GGA-PBEsol predicts that tetragonal zinc indium sulfide (ZnIn2S4) in #111 has an orientationally averaged electronic relative permittivity εr,∞ of 6.425 and a directionally averaged long-wavelength refractive index of 2.535. As measured, ZnIn2S4 (R3m) has a refractive index of 2.5 (single crystal, at 480 nm, interference fringes at 10 micrometre wavelength). As measured, ZnIn2S4 (layered) has an electronic permittivity of 6 (in the basal plane, 300 K, infrared).
SevenNet-0 (machine-learned potential) gives orthorhombic Co4Ge4NbZr2 in #44 an aggregate shear-wave velocity VS of 2.327 km s⁻¹ and a θD^el of 317.3 K.
HSE06 gives a neutral Te monovacancy (V_{Te}) (site 2 of 3) in tetragonal Cd2HgTe3 in #115 (24-atom cell) a theoretical largest gap near EF of 1.489 eV and a theoretical E_LUMO − E_HOMO of 1.489 eV.
LAK predicts that monoclinic CaO4Y in #8 (remark: doubtful: the average over energy may be far from the value at the Fermi level itself, and can even change the other way) has a DOS within ~0.4 eV of EF of 0.905 states/eV per atom.
GGA-PBEsol gives the (11-20) trigonal Ge3NiPt2Ti3 surface in #156 (8.2 Å film) a surface energy per unit area of 2.18 J/m2.
r²SCAN gives a neutral Pb monovacancy (V_{Pb}) in tetragonal Pb2SeTe in #141 (32-atom cell) (remark: doubtful: the moment doesn't fit the electron count, so bands are partly filled on this k-mesh) a theoretical largest gap near EF of 0.655 eV and a theoretical E_LUMO − E_HOMO of 0.000 eV. In experiments on undoped PbSe0.5Te0.5 (alloy, Fm-3m), the band gap is 0.3 eV (300 K, optical gap).
r²SCAN predicts that a neutral Te vacancy (site 4 of 5) in MgCd5STe5 in P3m1 (36-atom cell, from the pure elements) has a defect formation energy of 2.98 eV.
SevenNet-l3i5 (machine-learned potential) gives a neutral Mn vacancy in Hf2CrMn3 in R-3m (24-atom cell, from the pure elements) a defect formation energy of 2.04 eV.